Computed values

antifluorite Li2O, +1.2% biaxial strain parallel to (110) | PBEsol (remark: without LO-TO splitting) | maximum zone-center phonon frequency (no LO-TO splitting) 532 cm-1; vs lab value: unstrained Li2O (antifluorite, Fm-3m): highest zone-centre phonon 520 cm⁻¹ (powder, Raman spectroscopy)
monoclinic NiPS3 in C2/m, uniaxially strained by +1% along [100] | LDA | max. atomic spin moment m_s 0.895 μB; vs lab value: unstrained NiPS3 (monoclinic layered honeycomb, C2/m): ordered moment 1.05 μB (for Ni, quoted from earlier experiment)
cubic MoHfCaO6 in F-43m | PET-MAD-S 1.6 (machine-learned potential) | frequency of the lowest Γ-point optical mode (negative values denote imaginary frequencies) -181.3 cm-1
trigonal TiTa2C3 in P-3m1, -0.75% biaxial strain parallel to (11-20) | PBE | volume per atom 10.8 Å^3/atom